compound	symmetry	system	measured	method	remark	result
CoZnTe2	P-4m2	-	-	B3LYP	-	net magnetic moment μ 0.00 μB/atom
calcite-type MnCO3	-	-	volume 10.29 Å³/atom (295 K, diffraction)	r2SCAN meta-GGA	-	volume per atom 10.2 Å³ per atom
tetragonal SrC2	I4/mmm	-	density 3.2 g/cm³ (tetragonal), a = 4.11, c = 6.68 Å (tetragonal)	r2SCAN meta-GGA	-	density ρ 3.231 g/cm^3; ⟨dNN⟩ 1.763 Å; lattice parameter a 4.104 Å; length of lattice vector c 6.812 Å; mean Sr-site bond distance (CN = 10) 2.931 Å
thortveitite-type Mn2P2O7	C2/m	+0.5% biaxial strain in the (100) plane	-	DFT-LDA	-	net magnetic moment μ 0.91 μB/atom
Mo3Si5C8	P3m1	-	-	rSCAN	doubtful: it includes the strain energy of another functional's geometry	E_f 0.10 eV/atom
Bi2Se3	Pnma	at p = 6 GPa	Bi2Se3 (R-3m) at ambient pressure: hole mass 0.12 m_e	DFT (PBE)	-	harmonic mean of the directional hole effective masses 0.477 m_e
TaW2	Fmmm	ε = +2.4% along [001], all other strain components zero	-	SCAN	-	density of states N(E) averaged over approximately EF ± 0.2 eV 0.433 states/eV per atom; average Fermi velocity 8.105 10⁵ m/s
W3MoSe8	Imm2	-1.5% biaxial strain in the (010) plane	-	PBE+D3(BJ)	-	harmonic mean of the directional hole effective masses 0.968 m_e; strain energy Es 6.776 meV/atom; direction-averaged in-plane stress σip (positive for tension) -3.654 GPa